DFT results

According to r²SCAN+U, MoTcO$_{5}$ [P$\bar{6}$2m, hexagonal] has a computed VBM–CBM gap of 0.1 eV. According to HSEsol, Cs2RbNbSe4 [P21/c] has a net magnetization of 0.0 Bohr magnetons per atom. At the DFT-r2SCAN level, Cu$_{2}$RhO$_{2}$F [P$\bar{3}$m1, trigonal] shows a V/N of 12 Å³ per atom. According to DFT-PBEsol, AgGaS2 [R-3m] has a V/N of 17 Å³ per atom. Experimentally, AgGaS2 (I-42d) has a volume of 21.30 Å³/atom (diffraction). According to DFT-HSE06, Na$_{7}$AgPd$_{4}$Te$_{7}$Se [Cm, monoclinic] has a computed VBM–CBM gap of 0.8 eV. At the DFT-r2SCAN level, CoTi$_{2}$WN$_{5}$ [Cmme, orthorhombic] shows a V/N of 13 Å³ per atom. At the SCAN level, ordered Sr$_{0.2}$Ca$_{0.8}$O [I4/m, tetragonal] shows a density ρ of 3.79 g/cc. According to r²SCAN+rVV10, Cd4TeSe3 [R3m] has a net magnetization of 0.0 Bohr magnetons per atom. At the constrained RPA (on r²SCAN's bands without spin) level, LiTiO$_{2}$ [I4$_{1}$/amd, tetragonal] shows an on-site exchange interaction J of the frontier d bands in the constrained random-phase approximation of 0.45 eV, an ion-to-ion electron-transfer cost over the orbitals' spread due to hopping of 1.01, a cRPA U/W ratio of the frontier d bands of 1.48 and a U_cRPA (frontier d bands) of 4.7 eV. At the r²SCAN+rVV10 level, Cu$_{2}$Hg$_{2}$O$_{5}$ [P4/mmm, tetragonal] shows a V/N of 12 Å³ per atom. According to DFT-r2SCAN, Cu₃HoPb₂Sr₂O₈ [P4/mmm] has a V/N of 14 Å³ per atom. At the DFT-r2SCAN level, U$_{4}$Co$_{4}$ZnAl [P4/m, tetragonal] shows a ΔE$_{f}$ of -0.1 eV per atom.